First-principles data

DFT-PBEsol gives barium indium arsenide (BaIn4As2) (C2/m, #12) a calculated E_gap of 0.00 eV. SCC-DFTB (tight binding) gives Ag (Im-3m) a calculated E_gap of 0.00 eV. In experiments on Ag (Fm-3m), the band gap is 0 eV (a metal, no gap). rev-vdW-DF2 gives HfMoS2Te2 (P3m1, #156) a calculated E_gap of 0.00 eV. DFT-HSE06 predicts that CsO3I (R3m) has a calculated E_gap of 4.27 eV. As measured, it has a band gap of 4.2 eV (powder).